Simulation summary

| Crystal | Space group | Case | Theory | Result | experiment |
|---|---|---|---|---|---|
| LuNi2B2C | I4/mmm | - | DFT-PBE | lattice constant a 3.469 Å; lattice constant c 10.57 Å | a = 3.464, c = 10.631 Å (diffraction) |
| Sr2HfRuO6 | C2/m | - | DFT-PBE | lattice constant a 9.871 Å; lattice constant b 5.700 Å; lattice constant c 5.740 Å | - |
| orthorhombic Ti₄VCN₄ | Immm | - | DFT-PBEsol | lattice constant a 2.964 Å; lattice constant b 4.183 Å; lattice constant c 14.86 Å; density 5.597 g/cm³; mean distance to the nearest neighbour 2.088 Å; shortest distance between two atoms 2.084 Å | - |
| TiVO4 | Cmmm | - | DFT (LDA) | lattice constant a 6.375 Å; lattice constant b 6.436 Å; lattice constant c 2.849 Å | - |
| orthorhombic Ni₂Ge | Pnma | - | DFT-PBE | lattice constant a 5.154 Å; lattice constant b 3.837 Å; lattice constant c 7.270 Å; density 8.778 g/cm³; mean distance to the nearest neighbour 2.391 Å; shortest distance between two atoms 2.374 Å | - |
| orthorhombic NbB₂ | Cmmm | - | DFT-PBEsol | lattice constant a 3.094 Å; lattice constant b 5.357 Å; lattice constant c 3.281 Å; density 6.994 g/cm³; mean distance to the nearest neighbour 1.998 Å; mean distance from Nb to its 12 nearest neighbours 2.425 Å | NbB2 (hexagonal, P6/mmm): density = 6.8 g/cm³ (298 K) |
| orthorhombic KLaRu₂O₆ | Amm2 | point defect Sb_Ru, site fraction 1/6 | DFT-PBEsol | lattice constant a 7.449 Å; lattice constant b 3.200 Å; lattice constant c 10.25 Å; mean distance from the doped site to its 6 nearest neighbours 2.026 Å; change in volume per atom 1.846 % | - |
| SnSiGe2 | P3m1 | - | DFT-PBEsol | lattice constant a 4.118 Å; lattice constant c 6.791 Å | - |